First-principles data

Calculations on W₃Ta₂Nb₃ (Immm, No. 71) with HISS yield an electronic DOS in a window of about ±0.2 eV centered on the Fermi energy of 0.652 states/eV per atom.
With OFR2, we obtain for C6H10Te6 (C2) (at 6 GPa) a calculated bandgap energy of 0.0 eV.
Calculations on Mo₆WTa₅ (Immm, No. 71) with EAM (force field) yield a volume per atom of 17 Å³/atom.
With HSE06, we obtain for Ti₃ZnLi₂O₈ (P2₁3, No. 198) (biaxial ε∥ = -0.8%, (001) plane) a calculated bandgap energy of 4.9 eV.
Calculations on AuNaTe (P6₃/mmc, No. 194) with LDA yield a bulk modulus B0 of 43 GPa.
With BLYP, we obtain for ordered Ba₀.₈Ca₀.₂O (I4/m, No. 87) (remark: doubtful: it includes the strain energy of another functional's geometry) a formation energy from the elements of -2.7 eV per atom.
With PBEsol, we obtain for AgCo₂Sb₄ (R3̄m, No. 166) an electronic DOS in a window of about ±0.2 eV centered on the Fermi energy of 0.465 states/eV per atom, a Hill-averaged shear modulus GH of 33.91 GPa, a VRH-averaged elastic modulus E of 91.82 GPa, an elastic modulus C11 of 155.0 GPa, an elastic modulus C12 of 89.06 GPa and an elastic modulus C13 of 76.83 GPa.
Calculations on triiodoborane (P6₃/m, No. 176) (under 4 GPa) with LDA yield a mh* (harmonic average over directions) of 0.544 m0.
With PBEsol, we obtain for AuCoNi₂Se₈ (C2/m, No. 12) (remark: doubtful: it relaxed to a cell whose proportions differ from the given one's by over 8%) a formation energy from the elements of -0.2 eV per atom.
Calculations on Nb4Cr2IrRh (P4/mmm) with PBEsol yield a volume per atom of 15 Å³/atom.
Calculations on CuClI (P1̄, No. 2) (+0.75% uniaxial deformation along [100]) with rev-vdW-DF2 yield a volume per atom of 26 Å³/atom.
With SCAN+rVV10, we obtain for Y₆As₅S (C2/m, No. 12) (+3% biaxial (001) strain at constant perpendicular cell length) a calculated bandgap energy of 0.0 eV.
With r2SCAN, we obtain for Cu₄AgNi₂Ru (R3̄m, No. 166) an electronic DOS in a window of about ±0.2 eV centered on the Fermi energy of 0.644 states/eV per atom, a spin polarization near the Fermi level of -59.96 % and a largest atomic spin magnetic moment of 1.380 μ_B.
Calculations on CoCu₂I₄ (Fmm2, No. 42) with PBEsol (remark: doubtful: the gap is so narrow that the bands may be inverted) yield an electron effective mass of 1.30 m0.
With HSE06+D3, we obtain for C₂H₃AgClN (P2₁/m, No. 11) (under 1.5 GPa) a calculated bandgap energy of 4.4 eV.
Calculations on PdNi₂Co (P4/mmm, No. 123) (biaxial ε∥ = -2%, (001) plane) with MACE-MPA-0 (machine-learned potential) yield a ΔE vs. the undeformed cell of 8.650 meV/atom and an average in-plane normal stress (+ tensile, − compressive) of -5.951 GPa.
With HSE06+D3, we obtain for C₄Cl₃CoO₄Pb (R3, No. 146) a min. optical phonon freq. at Γ (imag. as negative) of 42.27 cm^-1.
With r2SCAN, we obtain for PdIrSr (Imma, No. 74) (cell parameters taken from SrIrNi) a ΘD (elastic) of 304.8 K.
Calculations on Cu2Al2Se2TeS (P1) with r2SCAN yield a cell parameter a of 5.628 Å, a b-axis lattice constant of 5.638 Å, a c lattice constant of 6.800 Å, a density of 4.692 g/cm^3 and an average nearest-neighbor distance ⟨dNN⟩ of 2.357 Å.
Calculations on lead molybdenum oxide (I4₁/a, No. 88) (under 16 GPa) with TASK yield a calculated bandgap energy of 2.2 eV.
Calculations on Ni2Se (Cmcm) (-1% uniaxial strain along [001]) with r2SCAN yield a calculated bandgap energy of 0.0 eV.
With rMGGAC, we obtain for InAgSb (R3m, No. 160) an electronic DOS in a window of about ±0.2 eV centered on the Fermi energy of 0.361 states/eV per atom and a mean carrier speed at the Fermi energy of 11.39 10⁵ m/s.
Calculations on ScAlSi2 (P-3m1) with PET-OMat-S (machine-learned potential) (remark: without LO-TO splitting) yield a highest-frequency Γ mode without LO–TO splitting of 399 cm^-1.
Calculations on scheelite-type barium molybdate(VI) (I4₁/a, No. 88) (biaxial ε∥ = -1.5%, (001) plane) with PBEsol yield a volume per atom of 16 Å³/atom. In experiments on unstrained BaMoO4 (I41/a), the volume is 16.67 Å³/atom (298 K, diffraction).
Calculations on Al₅RuTi (P4/mmm, No. 123) (-3% biaxial (001) strain at constant perpendicular cell length) with PET-OMAD-S (machine-learned potential) yield a ΔE vs. the undeformed cell of 23.93 meV/atom and an average in-plane normal stress (+ tensile, − compressive) of -8.662 GPa.
Calculations on ordered ReSe₁.₅Te₀.₅ (P3m1, No. 156) with LAK (remark: doubtful: it includes the strain energy of another functional's geometry) yield a formation energy from the elements of 0.0 eV per atom.
Calculations on Ga₆Ni₂Co₃Rh (I4/mmm, No. 139) (cell parameters taken from RhCo₃Ni₂Al₆) with r2SCAN (remark: doubtful) yield a magnetic moment of 0.3 μ_B/atom.
Calculations on Pb2MgCdSn2Se6 (C2) (-1% biaxial strain in the (010) plane) with PBEsol yield a ΔE vs. the undeformed cell of 1.821 meV/atom and an average in-plane normal stress (+ tensile, − compressive) of -1.062 GPa.
Calculations on cubic strontium titanium trioxide (Pm3̄m, No. 221) (biaxial ε∥ = -1.2%, (111) plane) with PBEsol+U yield an average electronic part of the relative permittivity of 5.789, a zero-frequency electronic refractive index (directional average) of 2.406 and a birefringence Δn (ne − no) of 0.015. When unstrained SrTiO3 (Pm-3m) is measured, the electronic permittivity is 6.1 (refractive index squared). When unstrained SrTiO3 (cubic, Pm-3m) is measured, the refractive index is 2.4082 (at 589 nm). When unstrained SrTiO3 (phase not stated) is measured, the size of the birefringence is 0.001 (single crystal, 99% 18O-substituted, ferroelectric, approximate low-temperature maximum, zero field, rotating analyzer).
Calculations on zirconium(IV) selenide (P4/nmm, No. 129) with PBEsol yield a formation energy from the elements of -1.1 eV per atom.
Calculations on C₁₂H₈Br₂AuN₄ (P1̄, No. 2) (under 2.5 GPa) with r2SCAN+D4 (remark: doubtful: the average over energy may be far from the value at the Fermi level itself, and can even change the other way) yield an electronic DOS in a window of about ±0.4 eV centered on the Fermi energy of 0.104 states/eV per atom.
With r2SCAN+rVV10, we obtain for RhNiTlCl₆ (P3̄1m, No. 162) a density of 4.186 g/cm^3, an average nearest-neighbor distance ⟨dNN⟩ of 2.420 Å, a cell parameter a of 6.112 Å, a c lattice constant of 14.19 Å and an average Tl-site bond length (3 nearest neighbors) of 2.843 Å.